{"formula": "Li₂RaPbSe₄", "sg": "I4̄2m", "xc": "HISS", "lowest optical phonon at the zone centre (negative if imaginary) [cm⁻¹]": 55.13}
{"formula": "ordered In₀.₇₅Al₀.₂₅As₀.₅Sb₀.₅", "sg": "Pmm2", "case": "+2% uniaxial strain along [010]", "xc": "GAM", "lowest optical phonon at the zone centre (negative if imaginary) [cm⁻¹]": 41.69}
{"formula": "Ba₂PbSnSe₃S", "sg": "Pm", "case": "+2% uniaxial strain along [001], other dimensions held", "xc": "PET-OMat-S (machine-learned potential)", "lowest optical phonon at the zone centre (negative if imaginary) [cm⁻¹]": 24.46}
{"formula": "Li₂TlAsI₆", "sg": "R3̄", "case": "+2% uniaxial strain along [0001]", "xc": "DFT-PBEsol", "lowest optical phonon at the zone centre (negative if imaginary) [cm⁻¹]": 31.63, "mean electronic relative permittivity": 6.030, "long-wavelength refractive index (mean over directions)": 2.456}
{"formula": "YTeI", "sg": "Pmmn", "xc": "rev-vdW-DF2", "lowest optical phonon at the zone centre (negative if imaginary) [cm⁻¹]": 43.44}
{"formula": "Hf₂RhZn", "sg": "Fm3̄m", "xc": "DFT-HSE06", "lowest optical phonon at the zone centre (negative if imaginary) [cm⁻¹]": 59.23}
{"formula": "fluorite-type SrCl₂", "case": "+2.4% biaxial strain in the (111) plane", "xc": "DFT-PBEsol", "lowest optical phonon at the zone centre (negative if imaginary) [cm⁻¹]": 125.3, "mean lattice thermal conductivity at 300 K [W/(m K)]": 2.002, "lattice thermal conductivity across the c axis at 300 K [W/(m K)]": 1.878, "lattice thermal conductivity along the c axis at 300 K [W/(m K)]": 2.251, "mean lattice thermal conductivity at 300 K with a single isotope of each element [W/(m K)]": 2.011, "lab value": "unstrained SrCl2 (Fm-3m): thermal conductivity = 2.2074 W/(m K) (ceramic, 299.01 K, hot pressed with 3 vol% TiO2, corrected for TiO2 and radiation, radial heat flow), thermal conductivity = 2.2074 W/(m K) (ceramic, 299.01 K, 99% dense, hot pressed with 3 vol% TiO2, corrected for radiation and TiO2, radial heat flow), thermal conductivity = 2.3 W/(m K) (300 K)"}
{"formula": "Zn5STe4", "sg": "R3m", "case": "+1.12% shear strain between [11-20] and [0001]", "xc": "DFT-HSE06", "lowest optical phonon at the zone centre (negative if imaginary) [cm⁻¹]": 31.80}
{"formula": "monoclinic Ag₂CO₃", "case": "at 5 GPa", "xc": "CAM-B3LYP", "lowest optical phonon at the zone centre (negative if imaginary) [cm⁻¹]": 19.25}
{"formula": "Mg₂Sn₃", "sg": "R3̄m", "xc": "DFT-r2SCAN", "lowest optical phonon at the zone centre (negative if imaginary) [cm⁻¹]": -26.64}
{"formula": "Pd₇Cd", "sg": "Fm3̄m", "case": "+2.4% uniaxial strain along [110]", "xc": "DFT-r2SCAN", "lowest optical phonon at the zone centre (negative if imaginary) [cm⁻¹]": 80.61}
{"formula": "Ga3In2As4Sb", "sg": "Cm", "xc": "GFN1-xTB (tight binding)", "lowest optical phonon at the zone centre (negative if imaginary) [cm⁻¹]": 21.62}
{"formula": "ReMoS₃Te", "sg": "P3m1", "case": "at 1.5 GPa", "xc": "HSE06+D3(BJ)", "lowest optical phonon at the zone centre (negative if imaginary) [cm⁻¹]": 38.12}
{"formula": "AgNiP", "sg": "P-6m2", "xc": "GAM", "remark": "doubtful: it relaxed to a cell whose proportions differ from the given one's by over 8%", "lowest optical phonon at the zone centre (negative if imaginary) [cm⁻¹]": 96.24}
{"formula": "BaPdSiGe₂", "sg": "I4mm", "case": "+3% biaxial strain in the (100) plane", "xc": "DFT-PBEsol", "lowest optical phonon at the zone centre (negative if imaginary) [cm⁻¹]": 97.03}
{"formula": "Fe3Rh4Ge", "sg": "P4/mmm", "case": "at 8 GPa", "xc": "DFT-HSE06", "lowest optical phonon at the zone centre (negative if imaginary) [cm⁻¹]": 108.2}
{"formula": "NbSiP", "sg": "P4/nmm", "case": "+3% shear strain between [001] and [110]", "xc": "PET-OMAD-S (machine-learned potential)", "lowest optical phonon at the zone centre (negative if imaginary) [cm⁻¹]": 139.5}
{"formula": "MgAgSn", "sg": "F4̄3m", "xc": "DFT-PBEsol", "lowest optical phonon at the zone centre (negative if imaginary) [cm⁻¹]": 140.5, "electron-phonon coupling constant λ": 0.301, "electrons' mean free path at 300 K [nm]": 16.90}
{"formula": "lonsdaleite Si", "case": "+2% biaxial strain in the (11-20) plane", "xc": "spline MEAM (force field)", "lowest optical phonon at the zone centre (negative if imaginary) [cm⁻¹]": 146.3}
{"formula": "Ag2CdGeS2Se2", "sg": "Fmm2", "xc": "DFT-r2SCAN", "lowest optical phonon at the zone centre (negative if imaginary) [cm⁻¹]": 27.92}
{"formula": "BaAu₂SiS₃Se", "sg": "P1", "xc": "DFT-PBEsol", "lowest optical phonon at the zone centre (negative if imaginary) [cm⁻¹]": 33.61}
{"formula": "Ta₃Ru₄Cu", "sg": "Pmmm", "case": "+1.5% uniaxial strain along [001]", "xc": "DFT-r2SCAN", "lowest optical phonon at the zone centre (negative if imaginary) [cm⁻¹]": 77.75}
{"formula": "Al2GeSi", "sg": "Cm", "xc": "PET-MAD-S 1.6 (machine-learned potential)", "lowest optical phonon at the zone centre (negative if imaginary) [cm⁻¹]": 52.28}
{"formula": "CsRb2KH4", "sg": "Cmmm", "xc": "revPBE0", "lowest optical phonon at the zone centre (negative if imaginary) [cm⁻¹]": 40.75}